{"compound": "MnTaSe₃", "space_group": "P2₁/m, no. 11", "system": "at 1 GPa", "method": "rVV10", "a-axis lattice constant [Å]": 6.918, "unit-cell edge length b [Å]": 3.442, "unit-cell parameter c [Å]": 9.278, "volumetric mass density [g cm⁻³]": 7.553, "average nearest-neighbour interatomic distance [Å]": 2.532, "shortest bond length from Mn to its first coordination sphere [Å]": 2.458}
{"compound": "CrFCl₂", "space_group": "Immm, no. 71", "method": "RPA@r2SCAN", "remark": "doubtful: it includes the strain energy of another functional's geometry", "formation energy from the elements [eV/atom]": -1.87}
{"compound": "SrGaTaS₅", "space_group": "C2/c, no. 15", "method": "vdW-DF-cx", "mean atomic volume [A^3/atom]": 22.9}
{"compound": "AsOFCl₂", "space_group": "P2₁/c, no. 14", "system": "at the lattice parameters of POFCl₂", "method": "HSE06+D3(BJ)", "calculated band gap [eV]": 4.79}
{"compound": "Mg₂TiS₄", "space_group": "P3̄m1, no. 164", "method": "DD-RSH-CAM", "calculated band gap [eV]": 2.91}
{"compound": "MgGa₂GeN₄", "space_group": "Pmm2, no. 25", "method": "DFT-LDA", "mean atomic volume [A^3/atom]": 11.5}
{"compound": "1T-titanium disulfide", "space_group": "P3̄m1, no. 164", "system": "-1% [0001] uniaxial strain", "method": "r2SCAN+D3(BJ)", "energy relative to the unstrained structure [meV per atom]": 0.489, "uniaxial tensile stress (negative in compression) [GPa]": -0.478}
{"compound": "Sc₅CoGa₄", "space_group": "P4/mmm, no. 123", "system": "-3% biaxial strain in (001), no Poisson relaxation", "method": "GGA-PBEsol", "average nearest-neighbour interatomic distance [Å]": 2.761, "shortest bond length from Ga to its first coordination sphere [Å]": 2.808, "longest Ga–neighbour distance in the first coordination sphere [Å]": 3.531}
{"compound": "ordered AuI₂Br₀.₅Cl₀.₅", "space_group": "Pm, no. 6", "method": "PBEsol+D3", "formation energy from the elements [eV/atom]": -0.30}
{"compound": "Mn₃FeAl₄", "space_group": "P4/mmm, no. 123", "system": "-4.5% [001] uniaxial strain", "method": "DFT-LDA", "calculated band gap [eV]": 0.00}
{"compound": "ordered Cd₀.₅Hg₀.₅S₀.₂₅Te₀.₇₅", "space_group": "P3m1, no. 156", "method": "r²SCAN", "a-axis lattice constant [Å]": 4.532, "unit-cell parameter c [Å]": 14.81, "volumetric mass density [g cm⁻³]": 6.560, "average nearest-neighbour interatomic distance [Å]": 2.732, "shortest bond length from Hg to its first coordination sphere [Å]": 2.696, "longest Hg–neighbour distance in the first coordination sphere [Å]": 2.851}
{"compound": "SnGeO₃", "space_group": "P3̄1m, no. 162", "method": "r²SCAN", "conduction-band effective mass [m₀]": 0.50}
{"compound": "HfS3", "space_group": "P21/m", "system": "-1.5% uniaxial strain along [100]", "method": "SCAN0", "calculated minimum direct band gap [eV]": 2.935, "measured": "HfS3 (monoclinic ZrSe3-type, P21/m): smallest direct gap = 2.3 eV (nanostructure, UV-vis-NIR absorption)"}
{"compound": "SnMoTe₄", "space_group": "Cm, no. 8", "method": "vdW-DF-cx", "remark": "doubtful: it includes the strain energy of another functional's geometry", "formation energy from the elements [eV/atom]": -0.02}
{"compound": "magnesium telluride", "space_group": "P4₂/mnm, no. 136", "system": "-1% [100] uniaxial strain", "method": "HSE", "calculated band gap [eV]": 3.28, "measured": "unstrained MgTe (phase not stated): band gap = 3.49 eV"}
{"compound": "rhombohedral KNbO3", "space_group": "R3m", "system": "-1.5% biaxial strain in the (11-20) plane", "method": "HSE", "calculated band gap [eV]": 3.60}